Task: estimate the SevenNet-l3i5 (machine-learned potential) result for Ru7V in P-6m2.
Answer: lowest q = 0 optical phonon frequency ν_opt (minus sign if imaginary) -47.23 cm^-1

Task: estimate the GGA-PBEsol result for Au2MnPt9 in P4/mmm (+1.5% biaxial strain in the (100) plane).
Answer: atomic volume 15.3 Å³/atom

Task: estimate the rVV10 result for Br5IMg2Mn in Cm (spins alternating (110) planes).
Answer: atomic volume 28.3 Å³/atom

Q: What does r²SCAN give for LuSnY in P4/nmm?
A: The computed band gap is 0.00 eV.

Task: estimate the r²SCAN+D3(BJ) result for Bi4Cl4S2SeTe in Cm.
Answer: average electron effective mass 0.54 m₀

Q: What does rMS-RPBEl give for Cd2EuSb2 in P-3m1?
A: The computed band gap is 0.00 eV.
Experiment gives it a band gap of 0.52 eV (4 K, infrared transmission edge).

Q: What does DD-r²SCANH give for F4Ge in C2/c (+2% biaxial strain in the (010) plane)?
A: The computed band gap is 13.22 eV.

Task: estimate the PBEsol+SOC result for A15 Fe.
Answer: magnetic moment per atom 2.32 μ_B/atom
Experiment gives Fe (bcc, Im-3m) a saturation moment per atom of 2.2 μB.

Q: What does HSE give for Ag2CoO2Se2Sr2 in I4/mmm?
A: The magnetic moment per atom is 0.33 μ_B/atom.

Q: What does SCAN+rVV10 give for GeH4 in I-43m?
A: The computed minimum direct band gap is 6.756 eV.

Q: What does BLYP give for Cu3PtRuTa in Cm (Cm order with 42% unlike pairs) (remark: doubtful: it includes the strain energy of another functional's geometry)?
A: The formation enthalpy is 0.01 eV/atom.

Task: estimate the PET-OMat-S (machine-learned potential) result for Zr3PbC in Cmcm (+1.6% biaxial strain in the (010) plane, other dimensions held).
Answer: energy relative to the unstrained structure 8.695 meV atom⁻¹ and avg. in-plane stress (+ = tension) 4.265 GPa

Task: estimate the WC result for AgInSeTe in R3m (+1.2% biaxial strain in the (0001) plane).
Answer: average DOS within approximately ±0.2 eV of the Fermi level 0.283 states/eV per atom

Task: estimate the r²SCAN result for CoGaNiV in F-43m (on the lattice of VIrCoGa).
Answer: average DOS within approximately ±0.2 eV of the Fermi level 0.923 states/eV per atom, average band velocity magnitude at EF 1.450 10⁵ m/s, spin polarization near EF 83.67 % and largest atomic spin magnetic moment 1.431 μB

Q: What does LDA give for NiPdSi2 in P4mm?
A: The lowest q = 0 optical phonon frequency ν_opt (minus sign if imaginary) is 154.5 cm^-1.

Q: What does PET-OMat-S (machine-learned potential) give for ordered Cd0.5Zn0.5S0.5Se0.5 in P63mc?
A: The atomic volume is 24.9 Å³/atom.

Q: What does PBEsol+D3 give for δ-GaSe (+3% shear strain between [1-100] and [11-20])?
A: The computed band gap is 0.86 eV.
Experimentally, GaSe (P63mc) has a band gap of 2.3 eV (film, 3 layers, 77 K, scanning tunnelling spectroscopy).

Q: What does EAM (force field) give for Pt4NiCu5 in P4/mmm (+1% biaxial strain in the (001) plane) (remark: doubtful: it relaxed to a cell whose proportions differ from the given one's by over 8%)?
A: The atomic volume is 12.5 Å³/atom.

Q: What does r²SCAN+SOC give for CSbSc6 in R-3?
A: The average DOS within approximately ±0.2 eV of the Fermi level is 1.195 states/eV per atom.

Q: What does r²SCAN give for GeRbTe2 in I4/mcm?
A: The atomic volume is 34.9 Å³/atom.

Q: What does GGA-PBEsol give for BaMoO8Tl2W in R3m?
A: The hole eff. mass (directional harmonic avg.) is 1.128 m₀.

Task: estimate the SevenNet-0 (machine-learned potential) result for ordered Mg0.5Hg0.25Zn0.25Te in P3m1.
Answer: atomic volume 33.8 Å³/atom

Q: What does r²SCAN give for Au4Mo in C2/m?
A: The average DOS within approximately ±0.4 eV of the Fermi level is 0.533 states/eV per atom and the largest atomic spin magnetic moment is 2.166 μB.

Task: estimate the r²SCAN result for F6FeLi in R-3.
Answer: atomic volume 12.4 Å³/atom

Task: estimate the PBEsol+D3(BJ) result for low quartz (O2Si).
Answer: computed minimum direct band gap 6.105 eV
Experimentally, O2Si (P42/mnm) has an optical gap of 8.75 eV (single crystal, 290 K, optical absorption threshold).

Q: What does N12-SX give for Cu3AuS2 in R32 (+4.5% uniaxial strain along [0001])?
A: The computed band gap is 2.05 eV.

Task: estimate the EAM (force field) result for CoCu4Al2 in R-3m (remark: doubtful: it relaxed to a cell whose proportions differ from the given one's by over 8%).
Answer: Voigt–Reuss–Hill shear modulus 26.69 GPa, Hill-averaged Young's modulus 72.79 GPa, elastic stiffness coefficient c11 126.1 GPa, elastic stiffness coefficient c12 65.92 GPa, elastic stiffness coefficient c13 60.81 GPa and elastic stiffness coefficient c33 182.5 GPa

Q: What does HSE12 give for Ag4MgTi in Cmmm?
A: The average DOS within approximately ±0.2 eV of the Fermi level is 0.282 states/eV per atom.

Q: What does TM give for Cl4Li2Mg in Cmmm (on the lattice of Li2MgBr4)?
A: The average electron effective mass is 0.43 m₀.

Q: What does r²SCAN give for AlCV2 MAX phase in P63/mmc?
A: The atomic volume is 11.8 Å³/atom.

Q: What does GGA-PBEsol give for FeGaSn in Pmmm (remark: not the ground state; doubtful)?
A: The ρ is 8.109 g cm⁻³, the mean nearest-neighbour (NN) spacing is 2.517 Å, the cell length a is 2.853 Å, the b is 4.062 Å, the lattice constant c is 4.316 Å and the mean distance d_avg of the 10 nearest atoms from the Sn site is 2.791 Å.

Q: What does GGA-PBEsol give for Br6CdCrIn in P312 (remark: doubtful)?
A: The hole eff. mass (directional harmonic avg.) is 0.501 m₀.